Simulation summary

At the vdW-DF-cx level, Sc3AlN4 [Pmmm] shows a theoretical width of the largest electronic gap close to EF of 0.258 eV and a theoretical highest occupied to lowest unoccupied eigenvalue gap of 0.258 eV. At the WC level, Ca3SiO5 [P63mc] shows a theoretical width of the largest electronic gap close to EF of 3.067 eV and a theoretical highest occupied to lowest unoccupied eigenvalue gap of 3.067 eV. According to PBE0-1/3, GaAl6P4As3 [Imm2] has a theoretical width of the largest electronic gap close to EF of 2.934 eV and a theoretical highest occupied to lowest unoccupied eigenvalue gap of 2.934 eV. According to HSE06, As substituting for S (site 3 of 3) in Y3NiAlS7 [P63] (1 in 14) (remark: doubtful) has a theoretical width of the largest electronic gap close to EF of 1.289 eV. According to LDA, a mercury atom occupying a thallium lattice site (HgTl) in Na2TlInS4 [P2/m] (1 in every 4 substituted) (remark: doubtful: the moment doesn't fit the electron count, so bands are partly filled on this k-mesh) has a theoretical width of the largest electronic gap close to EF of 0.489 eV and a theoretical highest occupied to lowest unoccupied eigenvalue gap of 0.000 eV. According to HSE06, a vanadium atom occupying a silicon lattice site (site 1 of 2) in two-layer pseudowollastonite (CaSiO3) [C2/c] (1 in every 6 substituted) has a theoretical width of the largest electronic gap close to EF of 3.897 eV, a theoretical highest occupied to lowest unoccupied eigenvalue gap of 3.897 eV, a net spin magnetic moment per cell of 1 Bohr magnetons and a highest spin moment of any atom of 0.773 Bohr magnetons. At the r²SCAN level, Zn2GeO4 [R-3] shows a theoretical width of the largest electronic gap close to EF of 2.730 eV and a theoretical highest occupied to lowest unoccupied eigenvalue gap of 2.730 eV. In the lab, it shows a band gap of 4.4 eV (powder, diffuse reflectance). According to DD-r2SCANH, a cobalt atom occupying a copper lattice site (CoCu) (site 2 of 3) in Ag3Cu3P2S8 [P1] (1 in every 6 substituted) has a theoretical width of the largest electronic gap close to EF of 1.975 eV, a theoretical highest occupied to lowest unoccupied eigenvalue gap of 1.975 eV, a net spin magnetic moment per cell of 2 Bohr magnetons and a highest spin moment of any atom of 1.865 Bohr magnetons. As measured, undoped Ag1.5Cu1.5PS4 (alloy, Pmn21) has a band gap of 2.37 eV (diffuse reflectance). According to HSE06, a cadmium atom occupying a gallium lattice site (CdGa) (site 1 of 2) in ScIn2Ga2N5 [R3m] (1 in every 6 substituted) has a theoretical width of the largest electronic gap close to EF of 0.947 eV, a theoretical highest occupied to lowest unoccupied eigenvalue gap of 0.258 eV, a net spin magnetic moment per cell of 1 Bohr magnetons and a highest spin moment of any atom of 0.447 Bohr magnetons. According to SG4, SnSiO4 [Cmmm] has a theoretical width of the largest electronic gap close to EF of 2.092 eV and a theoretical highest occupied to lowest unoccupied eigenvalue gap of 2.092 eV. According to DD-RSH-CAM, an arsenic atom occupying a carbon lattice site (AsC) in CsAgC2 [P4_2/mmc] (1 in every 16 substituted) (remark: doubtful) has a theoretical width of the largest electronic gap close to EF of 2.138 eV. At the rVV10 level, WMo3S3Se5 [Cm] shows a theoretical width of the largest electronic gap close to EF of 0.823 eV and a theoretical highest occupied to lowest unoccupied eigenvalue gap of 0.823 eV. According to LDA, stannite Cu2CdGeTe4 has a theoretical width of the largest electronic gap close to EF of 0.351 eV and a theoretical highest occupied to lowest unoccupied eigenvalue gap of 0.000 eV. According to HSE06, a neutral O vacancy (next to 4 Cd and 2 Zn) in Cd3ZnO4 [Cmmm] (32-atom cell) has a theoretical width of the largest electronic gap close to EF of 0.880 eV and a theoretical highest occupied to lowest unoccupied eigenvalue gap of 0.880 eV. When undoped Cd3ZnO4 (alloy, Fm-3m) is measured, the optical gap is 2.8 eV. According to r²SCAN, a silicon atom occupying an antimony lattice site (SiSb) (site 1 of 4) in InAl3Sb4 [R3m] (Si doping level: 25%) has a theoretical width of the largest electronic gap close to EF of 0.785 eV and a theoretical highest occupied to lowest unoccupied eigenvalue gap of 0.000 eV. At the mBJ level, a neutral lithium monovacancy (VLi) (site 5 of 5) in Li8TeSe3O16 [P2] (28 atoms per supercell) (remark: doubtful: the cell, or its vacuum, may be too small for this result) shows a theoretical width of the largest electronic gap close to EF of 3.215 eV and a theoretical highest occupied to lowest unoccupied eigenvalue gap of 3.215 eV. According to HSE06, Sr2SnSe4 [Ama2] has a theoretical width of the largest electronic gap close to EF of 2.851 eV and a theoretical highest occupied to lowest unoccupied eigenvalue gap of 2.851 eV. According to HSE06, a barium atom occupying a calcium lattice site (BaCa) in CaWO4 [C2/c] (1 in every 4 substituted) has a theoretical width of the largest electronic gap close to EF of 5.949 eV and a theoretical highest occupied to lowest unoccupied eigenvalue gap of 5.949 eV. According to HSE06, Ca2MgO3 [Immm] has a theoretical width of the largest electronic gap close to EF of 5.853 eV and a theoretical highest occupied to lowest unoccupied eigenvalue gap of 5.853 eV. At the r2SCAN+rVV10 level, a neutral oxygen monovacancy (VO) (4-fold site) in BaFeS2O8 [P-3] (36 atoms per supercell) shows a theoretical width of the largest electronic gap close to EF of 1.737 eV and a theoretical highest occupied to lowest unoccupied eigenvalue gap of 1.192 eV. At the r²SCAN level, KHClI [Pm] shows a theoretical width of the largest electronic gap close to EF of 4.550 eV and a theoretical highest occupied to lowest unoccupied eigenvalue gap of 4.550 eV. According to LC-ωPBE, Ag2AlAsS4 [P1] has a theoretical width of the largest electronic gap close to EF of 7.200 eV and a theoretical highest occupied to lowest unoccupied eigenvalue gap of 7.200 eV. At the r2SCANh level, β-FeB4O7 (remark: doubtful) shows a theoretical width of the largest electronic gap close to EF of 2.626 eV. At the HSE06 level, a neutral Ta interstitial in Ag3TaSe2Te2 [Cmm2] (32-atom cell) (remark: doubtful) shows a theoretical width of the largest electronic gap close to EF of 0.465 eV. According to HSE12, a bismuth atom occupying a tellurium lattice site (BiTe) in Pb4Se3Te [P4/mmm] (1 in every 4 substituted) has a theoretical width of the largest electronic gap close to EF of 0.242 eV and a theoretical highest occupied to lowest unoccupied eigenvalue gap of 0.000 eV. According to r2SCANh, Mn substituting for Cd in CdSiP2 [I-42d] (1 in 10) has a theoretical width of the largest electronic gap close to EF of 1.950 eV, a theoretical highest occupied to lowest unoccupied eigenvalue gap of 1.950 eV, a net spin magnetic moment per cell of 5 Bohr magnetons and a highest spin moment of any atom of 4.367 Bohr magnetons. As measured, undoped CdSiP2 (I-42d) has a band gap of 2.2 eV. At the DD-r2SCANH level, Hg2Zn6SeS7 [Cm] (near pair) shows a theoretical width of the largest electronic gap close to EF of 2.297 eV and a theoretical highest occupied to lowest unoccupied eigenvalue gap of 2.297 eV. According to GAM, a lead atom occupying a gold lattice site (PbAu) (site 2 of 3) in ScAu3O6 [P-1] (Pb doping level: 11.1%) has a theoretical width of the largest electronic gap close to EF of 0.292 eV and a theoretical highest occupied to lowest unoccupied eigenvalue gap of 0.000 eV. At the PBEsol level, a platinum atom occupying a rhodium lattice site (PtRh) in YRhF6 [R-3] (1 in every 4 substituted) shows a theoretical width of the largest electronic gap close to EF of 0.553 eV and a theoretical highest occupied to lowest unoccupied eigenvalue gap of 0.553 eV. At the LDA level, a neutral tellurium monovacancy (VTe) (next to 1 Hg, 1 Pb and 2 Zn) in PbHgZn2Te4 [Pmm2] (32 atoms per supercell) shows a theoretical width of the largest electronic gap close to EF of 0.811 eV and a theoretical highest occupied to lowest unoccupied eigenvalue gap of 0.811 eV. At the EV93 level, alpha-MoO3 [Pnma] shows a theoretical width of the largest electronic gap close to EF of 2.128 eV and a theoretical highest occupied to lowest unoccupied eigenvalue gap of 2.128 eV. In the lab, it shows a band gap of 3.0 eV (orthorhombic layered). At the HSE06 level, Cu2GaAlS2Se2 [C2] shows a theoretical width of the largest electronic gap close to EF of 2.177 eV and a theoretical highest occupied to lowest unoccupied eigenvalue gap of 2.177 eV.